{"compound": "AuMg2", "space_group": "P4/mmm", "method": "r2SCAN meta-GGA", "V/N [Å³/atom]": 19, "experimental value": "AuMg2 (Pnma): volume = 18.99 Å³/atom (diffraction)"}